{"compound": "PdSn₂", "space_group": "Fm-3m", "system": "+3% axial strain along [001] at fixed cross-section", "method": "MS0", "computed band gap E_g [eV]": 0.00, "measured": "unstrained PdSn2 (I41/acd): band gap 0 eV (a metal, no gap)"}
{"compound": "Sn8S3SeTe4", "space_group": "R-3m", "method": "DFT (PBEsol)", "average volume per atom [A^3/atom]": 27.4}
{"compound": "CaF2-type CoSi₂", "system": "+2.25% shear, axes [110] and [001]", "method": "PET-OMat-S (machine-learned potential)", "remark": "without LO-TO splitting", "maximum zone-center phonon frequency (no LO-TO splitting) [cm-1]": 346}
{"compound": "Ta₂MoSi", "space_group": "Ama2", "method": "HSE06 hybrid DFT", "remark": "doubtful: the average over energy may be far from the value at the Fermi level itself, and can even change the other way", "electronic density of states near the Fermi level (within about 0.2 eV) [states/eV per atom]": 0.307}
{"compound": "half-Heusler TiCoSb", "space_group": "F-43m", "system": "-1% uniaxial strain parallel to [110]", "method": "PET-OMAD-S (machine-learned potential)", "average volume per atom [A^3/atom]": 16.3}
{"compound": "B₄P₂AsSb", "space_group": "P-4m2", "method": "PET-OMat-S (machine-learned potential)", "average volume per atom [A^3/atom]": 13.8}
{"compound": "ordered Cs₁.₅Rb₀.₅S", "space_group": "P-4m2", "system": "under 0.5 GPa", "method": "DFT-LDA", "remark": "without LO-TO splitting", "maximum zone-center phonon frequency (no LO-TO splitting) [cm-1]": 206}
{"compound": "CoIr₃Sb₄Te₄", "space_group": "R3", "system": "+1.2% biaxial strain parallel to (0001)", "method": "PET-OMat-S (machine-learned potential)", "energy relative to the unstrained structure [meV per atom]": 4.381, "average in-plane stress (tensile positive) [GPa]": 2.545}
{"compound": "ordered Cd₀.₅Zn₀.₅SiSb₀.₅P₁.₅", "space_group": "P1", "system": "under 4 GPa", "method": "RS-DDH", "computed band gap E_g [eV]": 1.42}
{"compound": "Mo₆Sn₂O", "space_group": "P-3m1", "method": "DFT-LDA", "remark": "doubtful: it includes the strain energy of another functional's geometry", "heat of formation [eV/atom]": -0.11}
{"compound": "ScIn₂N₃", "space_group": "Cmc2₁", "method": "r2SCAN meta-GGA", "computed band gap E_g [eV]": 1.18}
{"compound": "Al2CS", "space_group": "P-4m2", "method": "DFT-LDA", "computed band gap E_g [eV]": 0.31}